First-principles data

compound; symmetry; system; functional; remark; average volume per atom [Å³/atom]; observed
HfNi2Si2; I4/mmm, tetragonal; -; BLYP; -; 14.2; -
Lu2CCl2; R-3m; at 4.5 GPa; HSE06+D3(BJ); -; 18.3; -
GeNi4Y; Cmmm, orthorhombic; -; HISS; -; 13.6; -
Hg2Mg4S5Te; P1, triclinic; -; PET-OMAD-S (machine-learned potential); -; 24.8; -
Fr2BaPbF6; R3; -; N12; -; 23.8; -
AlBN2; R3m; -; PET-MAD-S 1.6 (machine-learned potential); -; 8.2; -
Ag2Cu3Ni; P2/m, monoclinic; -; hybrid DFT (HSE06); -; 13.6; -
ordered Si0.5Sn0.25Ge0.25; Cc, monoclinic; uniaxial [001] strain of -1%; DFT (r2SCAN); -; 23.8; -
Al2Co5Ni; I4/mmm, tetragonal; -; DFT (PBEsol); -; 11.0; -
CGeSi6; R3m, rhombohedral; P = 5 GPa; HSE12s+SOC; -; 17.2; -
SnS2; R-3m; -; PET-OMAD-S+D3(BJ) (machine-learned potential); -; 21.1; -
MoO3; P63, hexagonal; -; hybrid DFT (HSE06); -; 12.3; MoO3 (Pnma): volume 12.68 Å³/atom (293 K, diffraction)
Ba4B2O6BrCl; P3m1; -; DFT (r2SCAN); -; 20.5; -
Co2IrLa; C2/m, monoclinic; -; DFT (PBEsol); doubtful: it relaxed to a cell whose proportions differ from the given one's by over 8%; 18.1; -
F3W; C2/m, monoclinic; -; rVV10; -; 12.2; -
RbPSe3; Immm; -; DFT (r2SCAN); -; 31.8; RbPSe3 (P3121): volume 29.22 Å³/atom (100 K, diffraction)